## PrAgAl₃ (No. 107), (100)-plane biaxial strain: +1.5%
HSE06 hybrid DFT results
volume: 20.9 Å³/atom

## FeMg₂Al₃Ga₃ (No. 189)
MACE-MPA-0 (machine-learned potential) results
volume: 17.1 Å³/atom

## ScBiO₃ (No. 12)
N12 results
volume: 14.0 Å³/atom
lab value: ScBiO3 (C2): volume = 13.73 Å³/atom (diffraction)

## Ti₂WAl₂ (No. 12), (001)-plane biaxial strain: -1.2%
HSE06 hybrid DFT results
volume: 15.7 Å³/atom